Simulation summary

r²SCAN+rVV10 run on monoclinic LiCa2BiSe4 (space group Pm, No. 6) finished: density = 5.01 g/cm^3, energy relative to competing phases = 49 meV per atom, cohesive energy = 3.96 eV/atom
r2SCAN run on cubic NaWO3 finished: magnetization M = 0.00 μB/atom
r2SCAN run on tetragonal CaRuGe (space group P4/nmm, No. 129) finished: electron-phonon resistivity at 300 K = 47.9 μΩ·cm
r2SCAN run on cubic LiHfRh2 (space group Fm-3m, No. 225) finished: phonon-limited resistivity at 300 K along the most conductive direction (r2SCAN) = 7.06 μΩ·cm, resistivity anisotropy ρ_max/ρ_min (r2SCAN) = 1, r2SCAN electron-phonon resistivity at 77 K in the Ziman approximation = 1.17 μΩ·cm, r2SCAN relative temperature coefficient of the electron-phonon resistivity, d(ln ρ)/dT, at 300 K = 0.361 % per K, τ_Drude (300 K, r2SCAN) = 21.6 fs, ħω_p (r²SCAN) = 5.66 eV
r²SCAN, from the optical spectrum run on tetragonal LiMgPt2Sb2 (space group P-4m2, No. 115) finished: Drude plasma frequency = 6.46 eV
r2SCAN run on rhombohedral LuMo6S8 (space group R-3, No. 148) finished: E_form = -1.03 eV/atom
phonons alone in r²SCAN, at 300 K run on SrRhSi (space group P4/nmm) finished: electron λ_mfp (300 K, r2SCAN) = 11.6 nm
r2SCAN run on tetragonal Ti2Nb8Cu (space group I4/mmm, No. 139) finished: E_form = -0.01 eV/atom
r²SCAN+rVV10 run on chalcopyrite AgGaSe2 (space group I-42d) finished: E_form = -0.52 eV/atom; vs measured: formation enthalpy -239.4 kJ/mol, or -0.6203 eV/atom (298 K, EMF)
r2SCAN run on TbZn (space group Pm-3m) finished: V/N = 22.6 Å^3/atom; vs measured: volume 22.67 Å³/atom (diffraction)
r2SCAN run on SrSiN2 (space group Pna21) finished: V/N = 13.6 Å^3/atom; vs measured: SrSiN2 (P21/c): volume 13.81 Å³/atom (diffraction)
r2SCAN run on orthorhombic ZnSiN2 (space group Pna2_1, No. 33) finished: E_form = -0.97 eV/atom